r2SCAN+rVV10 run on triclinic C₁₂H₁₆Cl₂O₃S (P-1, No. 2) finished: electron effective mass for density of states calculations = 2.8 m0, effective DOS Nc (T = 300 K) = 1.1e+20 cm⁻³, splitting between the lowest and second-lowest conduction bands = 0.29 eV, hole effective mass = 16 m0, DOS effective mass m*_DOS (holes) = 9.2 m0, effective DOS Nv (T = 300 K) = 7e+20 cm⁻³
r2SCAN+rVV10 run on triclinic C₁₈H₂₈Br₂O₂ (P-1, No. 2) finished: electron effective mass for density of states calculations = 8.4 m0, effective DOS Nc (T = 300 K) = 6.1e+20 cm⁻³, splitting between the lowest and second-lowest conduction bands = 0.16 eV, hole effective mass = 9.6 m0, DOS effective mass m*_DOS (holes) = 8.9 m0, effective DOS Nv (T = 300 K) = 6.7e+20 cm⁻³
DFT (r2SCAN) run on trigonal ordered Sr₀.₅Ca₁.₅NI (P3m1, No. 156) finished: electron effective mass for density of states calculations = 1.8 m0, effective DOS Nc (T = 300 K) = 6.1e+19 cm⁻³, splitting between the lowest and second-lowest conduction bands = 0.15 eV, hole effective mass = 12 m0, DOS effective mass m*_DOS (holes) = 12 m0, effective DOS Nv (T = 300 K) = 1e+21 cm⁻³
DFT (r2SCAN) run on NaLiB4O7 (Fdd2) finished: electron effective mass for density of states calculations = 0.65 m0, effective DOS Nc (T = 300 K) = 1.3e+19 cm⁻³, splitting between the lowest and second-lowest conduction bands = 0.96 eV, hole effective mass = 8.1 m0, DOS effective mass m*_DOS (holes) = 7.0 m0, effective DOS Nv (T = 300 K) = 4.7e+20 cm⁻³
r2SCAN+rVV10 run on monoclinic AgUBr₆ (C2, No. 5) finished: electron effective mass for density of states calculations = 8.9 m0, effective DOS Nc (T = 300 K) = 6.6e+20 cm⁻³, gap to the next-higher conduction band in the same spin channel = 0.00 eV, hole effective mass = 9.8 m0, DOS effective mass m*_DOS (holes) = 14 m0, effective DOS Nv (T = 300 K) = 1.3e+21 cm⁻³
r2SCAN+rVV10 run on KPbPmBr6 (P-31c) finished: electron effective mass for density of states calculations = 16 m0, effective DOS Nc (T = 300 K) = 1.7e+21 cm⁻³, splitting between the lowest and second-lowest conduction bands = 0.00 eV, hole effective mass = 6.7 m0, DOS effective mass m*_DOS (holes) = 11 m0, effective DOS Nv (T = 300 K) = 9.3e+20 cm⁻³
r2SCAN+U run on trigonal FeBPO₄(OH)₂ (P3₂21, No. 154) finished: electron effective mass for density of states calculations = 6.3 m0, effective DOS Nc (T = 300 K) = 4e+20 cm⁻³, gap to the next-higher conduction band in the same spin channel = 0.00 eV, energy separation to the opposite-spin conduction band minimum = 0.65 eV, hole effective mass = 16 m0, DOS effective mass m*_DOS (holes) = 11 m0
r2SCAN+rVV10 run on monoclinic YGaCl₄ (C2/c, No. 15) finished: electron effective mass for density of states calculations = 2.2 m0, effective DOS Nc (T = 300 K) = 8.4e+19 cm⁻³, splitting between the lowest and second-lowest conduction bands = 0.00 eV, hole effective mass = 4.6 m0, DOS effective mass m*_DOS (holes) = 6.0 m0, effective DOS Nv (T = 300 K) = 3.7e+20 cm⁻³
DFT (r2SCAN) run on monoclinic CoRhTiSe₄ (Cm, No. 8) finished: electron effective mass for density of states calculations = 1.1 m0, effective DOS Nc (T = 300 K) = 2.8e+19 cm⁻³, gap to the next-higher conduction band in the same spin channel = 0.04 eV, hole effective mass = 0.88 m0, DOS effective mass m*_DOS (holes) = 1.0 m0, effective DOS Nv (T = 300 K) = 2.7e+19 cm⁻³
r2SCAN+rVV10 run on monoclinic Ba₄As₂O (P2₁/m, No. 11) finished: electron effective mass for density of states calculations = 0.37 m0, effective DOS Nc (T = 300 K) = 5.7e+18 cm⁻³, splitting between the lowest and second-lowest conduction bands = 0.50 eV, hole effective mass = 0.58 m0, DOS effective mass m*_DOS (holes) = 1.4 m0, effective DOS Nv (T = 300 K) = 4e+19 cm⁻³
DFT (r2SCAN) run on monoclinic Ba₂PbF₈ (Cm, No. 8) finished: electron effective mass for density of states calculations = 1.2 m0, effective DOS Nc (T = 300 K) = 3.1e+19 cm⁻³, hole effective mass = 24 m0, DOS effective mass m*_DOS (holes) = 25 m0, effective DOS Nv (T = 300 K) = 3.1e+21 cm⁻³, energy separation ΔE to the next valence band = 0.00 eV
r2SCAN+U+rVV10 run on CsKMnCl4 (P21/m) finished: electron effective mass for density of states calculations = 0.61 m0, effective DOS Nc (T = 300 K) = 1.2e+19 cm⁻³, gap to the next-higher conduction band in the same spin channel = 0.11 eV, hole effective mass = 2.0 m0, DOS effective mass m*_DOS (holes) = 5.3 m0, effective DOS Nv (T = 300 K) = 3.1e+20 cm⁻³
DFT (r2SCAN) run on triclinic Li₄MoO₅ (P-1, No. 2) finished: electron effective mass for density of states calculations = 6.5 m0, effective DOS Nc (T = 300 K) = 4.2e+20 cm⁻³, splitting between the lowest and second-lowest conduction bands = 0.09 eV, hole effective mass = 3.9 m0, DOS effective mass m*_DOS (holes) = 8.8 m0, effective DOS Nv (T = 300 K) = 6.5e+20 cm⁻³
DFT (r2SCAN) run on Rb3LaO3 (Imma) finished: electron effective mass for density of states calculations = 0.51 m0, effective DOS Nc (T = 300 K) = 9.3e+18 cm⁻³, splitting between the lowest and second-lowest conduction bands = 1.30 eV, hole effective mass = 3.2 m0, DOS effective mass m*_DOS (holes) = 7.4 m0, effective DOS Nv (T = 300 K) = 5.1e+20 cm⁻³
DFT (r2SCAN) run on tetragonal BaSr₂PbF₈ (I4/mmm, No. 139) finished: electron effective mass for density of states calculations = 4.9 m0, effective DOS Nc (T = 300 K) = 2.8e+20 cm⁻³, splitting between the lowest and second-lowest conduction bands = 0.76 eV, hole effective mass = 4.2 m0, DOS effective mass m*_DOS (holes) = 6.8 m0, effective DOS Nv (T = 300 K) = 4.4e+20 cm⁻³
DFT (r2SCAN) run on orthorhombic PbP₆N₁₂H₄ (Fmm2, No. 42) finished: electron effective mass for density of states calculations = 2.9 m0, effective DOS Nc (T = 300 K) = 1.2e+20 cm⁻³, splitting between the lowest and second-lowest conduction bands = 0.21 eV, hole effective mass = 3.0 m0, DOS effective mass m*_DOS (holes) = 3.7 m0, effective DOS Nv (T = 300 K) = 1.8e+20 cm⁻³
DFT (r2SCAN) run on tetragonal Na₂GdYO₄ (I-4m2, No. 119) finished: electron effective mass for density of states calculations = 0.46 m0, effective DOS Nc (T = 300 K) = 7.8e+18 cm⁻³, gap to the next-higher conduction band in the same spin channel = 0.05 eV, hole effective mass = 1.8 m0, DOS effective mass m*_DOS (holes) = 9.3 m0, effective DOS Nv (T = 300 K) = 7.2e+20 cm⁻³
r2SCAN+rVV10 run on hexagonal NpCl₃ (neptunium trichloride) (P6₃/m, No. 176) finished: electron effective mass for density of states calculations = 37 m0, effective DOS Nc (T = 300 K) = 5.8e+21 cm⁻³, gap to the next-higher conduction band in the same spin channel = 0.00 eV, DOS effective mass m*_DOS (holes) = 36 m0, effective DOS Nv (T = 300 K) = 5.4e+21 cm⁻³, splitting between the top valence band and the next same-spin band = 0.00 eV
DFT (r2SCAN) run on cubic NaGdCu₆O₈ (Pm-3, No. 200) finished: electron effective mass for density of states calculations = 2.0 m0, effective DOS Nc (T = 300 K) = 6.9e+19 cm⁻³, gap to the next-higher conduction band in the same spin channel = 0.41 eV, hole effective mass = 2.2 m0, DOS effective mass m*_DOS (holes) = 6.0 m0, effective DOS Nv (T = 300 K) = 3.7e+20 cm⁻³
r2SCAN+U+rVV10 run on triclinic CsK₂TiBr₆ (P1, No. 1) finished: electron effective mass for density of states calculations = 8.9 m0, effective DOS Nc (T = 300 K) = 6.7e+20 cm⁻³, gap to the next-higher conduction band in the same spin channel = 0.03 eV, energy separation to the opposite-spin conduction band minimum = 0.67 eV, hole effective mass = 19 m0, DOS effective mass m*_DOS (holes) = 7.5 m0
r2SCAN+U run on calcium-ferrite-type CaCo₂O₄ finished: electron effective mass for density of states calculations = 3.6 m0, effective DOS Nc (T = 300 K) = 1.7e+20 cm⁻³, splitting between the lowest and second-lowest conduction bands = 0.00 eV, hole effective mass = 5.8 m0, DOS effective mass m*_DOS (holes) = 4.9 m0, effective DOS Nv (T = 300 K) = 2.7e+20 cm⁻³
r2SCAN+rVV10 run on monoclinic C₇H₅CuN₆S (P2₁/c, No. 14) finished: electron effective mass for density of states calculations = 10 m0, effective DOS Nc (T = 300 K) = 8.2e+20 cm⁻³, splitting between the lowest and second-lowest conduction bands = 0.00 eV, hole effective mass = 2.8 m0, DOS effective mass m*_DOS (holes) = 6.1 m0, effective DOS Nv (T = 300 K) = 3.8e+20 cm⁻³
r2SCAN+rVV10 run on U2H2BrCl3 (P3m1) finished: electron effective mass for density of states calculations = 10 m0, effective DOS Nc (T = 300 K) = 8.4e+20 cm⁻³, gap to the next-higher conduction band in the same spin channel = 0.00 eV, hole effective mass = 18 m0, DOS effective mass m*_DOS (holes) = 13 m0, effective DOS Nv (T = 300 K) = 1.1e+21 cm⁻³
r2SCAN+rVV10 run on Sn2TeS (Pmc21) finished: electron effective mass for density of states calculations = 0.27 m0, effective DOS Nc (T = 300 K) = 3.5e+18 cm⁻³, splitting between the lowest and second-lowest conduction bands = 0.29 eV, hole effective mass = 0.22 m0, DOS effective mass m*_DOS (holes) = 0.27 m0, effective DOS Nv (T = 300 K) = 3.6e+18 cm⁻³
r2SCAN+rVV10 run on C18H10Cl2O2S2 (P-1) finished: electron effective mass for density of states calculations = 7.2 m0, effective DOS Nc (T = 300 K) = 4.8e+20 cm⁻³, splitting between the lowest and second-lowest conduction bands = 1.34 eV, hole effective mass = 13 m0, DOS effective mass m*_DOS (holes) = 12 m0, effective DOS Nv (T = 300 K) = 1e+21 cm⁻³
r2SCAN+rVV10 run on r-boron monosulfide finished: electron effective mass for density of states calculations = 2.8 m0, effective DOS Nc (T = 300 K) = 1.2e+20 cm⁻³, splitting between the lowest and second-lowest conduction bands = 0.46 eV, hole effective mass = 0.60 m0, DOS effective mass m*_DOS (holes) = 0.93 m0, effective DOS Nv (T = 300 K) = 2.2e+19 cm⁻³ [measured: hole mass = 0.93 m_e (in the basal plane, 295 K, micro-ARPES)]
DFT (r2SCAN) run on rhombohedral Pa₂AmO₇ (R-3m, No. 166) finished: electron effective mass for density of states calculations = 9.2 m0, effective DOS Nc (T = 300 K) = 7e+20 cm⁻³, gap to the next-higher conduction band in the same spin channel = 0.88 eV, hole effective mass = 3.3 m0, DOS effective mass m*_DOS (holes) = 4.7 m0, effective DOS Nv (T = 300 K) = 2.6e+20 cm⁻³
r2SCAN+rVV10 run on C13H9ClFNO (Cc) finished: electron effective mass for density of states calculations = 5.0 m0, effective DOS Nc (T = 300 K) = 2.8e+20 cm⁻³, splitting between the lowest and second-lowest conduction bands = 0.00 eV, hole effective mass = 13 m0, DOS effective mass m*_DOS (holes) = 13 m0, effective DOS Nv (T = 300 K) = 1.1e+21 cm⁻³
DFT (r2SCAN) run on triclinic YAgMo₂O₈ (silver yttrium molybdate) (P-1, No. 2) finished: electron effective mass for density of states calculations = 2.5 m0, effective DOS Nc (T = 300 K) = 9.9e+19 cm⁻³, splitting between the lowest and second-lowest conduction bands = 0.58 eV, hole effective mass = 2.2 m0, DOS effective mass m*_DOS (holes) = 4.6 m0, effective DOS Nv (T = 300 K) = 2.5e+20 cm⁻³
r2SCAN+rVV10 run on LiSnCl3 (R3c) finished: electron effective mass for density of states calculations = 2.2 m0, effective DOS Nc (T = 300 K) = 8.2e+19 cm⁻³, splitting between the lowest and second-lowest conduction bands = 0.51 eV, hole effective mass = 6.8 m0, DOS effective mass m*_DOS (holes) = 19 m0, effective DOS Nv (T = 300 K) = 2e+21 cm⁻³
DFT (r2SCAN) run on monoclinic Ba₂PbTeO₆ (C2/m, No. 12) finished: electron effective mass for density of states calculations = 0.53 m0, effective DOS Nc (T = 300 K) = 9.8e+18 cm⁻³, splitting between the lowest and second-lowest conduction bands = 2.10 eV, hole effective mass = 0.88 m0, DOS effective mass m*_DOS (holes) = 1.9 m0, effective DOS Nv (T = 300 K) = 6.3e+19 cm⁻³
r2SCAN+U+rVV10 run on NaCd2MnBr8 (P2/m) finished: electron effective mass for density of states calculations = 11 m0, effective DOS Nc (T = 300 K) = 9.1e+20 cm⁻³, gap to the next-higher conduction band in the same spin channel = 2.52 eV, hole effective mass = 4.8 m0, DOS effective mass m*_DOS (holes) = 8.8 m0, effective DOS Nv (T = 300 K) = 6.6e+20 cm⁻³